sillimanite (Al2SiO5) in Pnma, no. 62 by HISS -> theoretical widest band gap in the vicinity of the Fermi level 8.371 eV, theoretical gap between the highest occupied and lowest unoccupied levels 8.371 eV [lab value: band gap 9.1 eV (single crystal, XPS valence edge plus core-level electron energy loss onset)]
trigonal Cl3 Li6 N1(11-20) surface in P-3m1, no. 164, 3.6 Å thick film by DFT (PBEsol) -> surface energy 0.4 J/m^2
monoclinic Co-Ag-Cu compound Co3Ag2Cu3 in Cm, no. 8 by HSE12 -> density of states N(E) averaged over approximately EF ± 0.4 eV 0.254 states/eV per atom
orthorhombic Rh-Sn-Pb compound Rh6SnPb in Cmmm, no. 65 by HSE12 -> density of states N(E) averaged over approximately EF ± 0.4 eV 0.648 states/eV per atom
tetragonal Y-Rh-Au compound Y2Rh2Au(100) surface in P4/mbm, no. 127, 10.7 Å thick film by TM (remark: doubtful: it includes the strain energy of another functional's geometry) -> surface energy 1.8 J/m^2
tetragonal FrCdP (francium cadmium phosphide) in P4/nmm, no. 129 by PET-MAD-S 1.6 (machine-learned potential) -> volume per atom 32 Å^3/atom
monoclinic La-Ir-Zn compound La5Ir2Zn5(100) surface in C2/m, no. 12, 5.7 Å thick film by r²SCAN+D3(BJ)-ATM -> density of states N(E) averaged over approximately EF ± 0.2 eV 0.709 states/eV per atom
Fe2IrRh6 in C2/m, (001) surface, 12.9 Å film by BEEF-vdW -> magnetic moment 0.7 μ_B/atom